Compound, Symmetry, Case, Functional, Remark, Magnetic moment [Bohr magnetons per atom], experimental value
inverse Heusler Mn2CoAl, F-43m, "biaxial ε∥ = +1.6%, (001) plane", PBE0, doubtful, 0.5, "unstrained Mn2CoAl (F-43m): saturation moment per atom = 0.5 μB (polycrystal, 5 K, SQUID magnetometry)"
rhombohedral CoPt2Al, R3m, in the CoPt2Ni lattice, rSCAN, -, 0.5, -